{"formula": "trigonal ordered Sn0.125Ge0.75Si0.125", "sg": "P3m1", "case": "Al dopant on a Si site, site fraction 1/4", "xc": "DFT (PBE)", "substitutional energy [eV]": -0.02}
{"formula": "cubic NbYBa2O6", "sg": "Fm-3m", "xc": "LAK", "theoretical minimum direct band gap [eV]": 3.669, "lab value": "band gap = 3.8 eV (powder, diffuse reflectance)"}
{"formula": "In4GaAs5", "sg": "R3m", "case": "(11-20) surface, 4.2 Å film", "xc": "DFT (PBEsol)", "valence band maximum below the vacuum level [eV]": 5.15}
{"formula": "BiSb3Te6", "case": "freestanding sheet", "xc": "HSE06 hybrid DFT", "electron affinity χ [eV]": 4.09}
{"formula": "Cu2NiSn", "sg": "P21/m", "case": "(010) surface, 6.4 Å film", "xc": "AM05", "theoretical Eg [eV]": 0.00}
{"formula": "hexagonal KO", "sg": "P-62m", "case": "Cl dopant on an O site (site 1 of 2), site fraction 1/18", "xc": "DFT (PBE)", "substitutional energy [eV]": -0.75}
{"formula": "monoclinic ordered Ta0.25Nb0.75NO", "sg": "Cm", "xc": "DFT (PBE)", "atomic volume [Å^3/atom]": 13.7}
{"formula": "tetragonal ordered In0.2Ga0.4Al0.4As", "sg": "I-4m2", "case": "(100)-oriented surface, 8.1 Å thin film", "xc": "DFT (PBEsol)", "valence band maximum below the vacuum level [eV]": 5.02}